Calculated properties

Formula & Symmetry & Case & Theory & Remark & Result & experimental value \\
\hline
MoAu5 & P2/m & +1.6% biaxial strain in the (001) plane, other dimensions held & DFT (PBEsol) & - & calculated band-gap energy 0.00 eV & - \\
CdHgTe2 & P4/mmm & - & DFT-LDA & - & K$_0$ 67 GPa & - \\
Al5N2PAs2 & R3m & R3m order with 40% unlike pairs & r2SCAN meta-GGA & - & cell volume per atom 17.0 Å³/atom & - \\
Mg2V2O7 & P-1 & +0.5% uniaxial strain along [010] & HSE06 hybrid DFT & - & cell volume per atom 12.2 Å³/atom & unstrained Mg2V2O7 (P-1): volume = 12.13 Å³/atom (diffraction) \\
Y2AuPd3 & P4mm & +0.5% uniaxial strain along [100] & DFT (PBEsol) & - & cell volume per atom 18.9 Å³/atom & - \\
Sn$_6$H$_{12}$N$_3$OP & R3m & - & r²SCAN+rVV10 & - & cell volume per atom 16.3 Å³/atom & - \\
alpha-titanium & P6$_3$/mmc & biaxial ε$_∥$ = -0.5%, (11$\bar{2}$0) plane & r2SCAN meta-GGA & - & N(E) within ~0.2 eV of E$_F$ 0.934 states/eV per atom; Fermi-surface average of v$_F$ 2.988 10⁵ m/s; energy difference ΔE with respect to the unstrained lattice 0.898 meV/atom; average of the two in-plane principal stresses (tension taken as positive) -0.966 GPa & - \\
NbCu$_7$ & Fm$\bar{3}$m & - & DFT (PBEsol) & - & N(E) within ~0.2 eV of E$_F$ 0.677 states/eV per atom; electron spin polarization in an energy window around E$_F$ 23.38 %; polycrystalline shear modulus in the Voigt-Reuss-Hill approximation 58.24 GPa; Young's modulus (Voigt–Reuss–Hill average) 155.8 GPa; C11 202.3 GPa; C12 138.9 GPa & - \\
Ti$_2$TaC & P6$_3$/mmc & under 20 GPa pressure & r2SCAN meta-GGA & - & calculated band-gap energy 0.00 eV & - \\
Au7Ni3 & C2/m & - & EAM (force field) & - & cell volume per atom 15.3 Å³/atom & - \\
Nb$_6$AlGa & Amm2 & - & LAK & doubtful: it includes the strain energy of another functional's geometry & ΔH$_f$ -0.26 eV/atom & - \\
H$_4$MnSb$_3$NS$_6$ & R3 & - & DFT (PBEsol) & - & m$_e$* 0.40 m₀ & - \\
Sn2VReS8 & Imm2 & - & HSE06+D3(BJ) & doubtful & calculated minimum direct band gap 0.733 eV & - \\
MnZr$_3$O & Cmcm & - & TM & doubtful: it includes the strain energy of another functional's geometry & ΔH$_f$ -1.20 eV/atom & - \\
C$_{18}$H$_{12}$Br$_4$ & P$\bar{1}$ & under 2 GPa pressure & r²SCAN+D3(BJ) & - & maximum first-shell bond length around carbon 1.436 Å; volume change -11.92 % & - \\
Ir$_2$Ni$_{12}$CuAg & Cmmm & - & r2SCAN meta-GGA & - & cell volume per atom 11.6 Å³/atom & - \\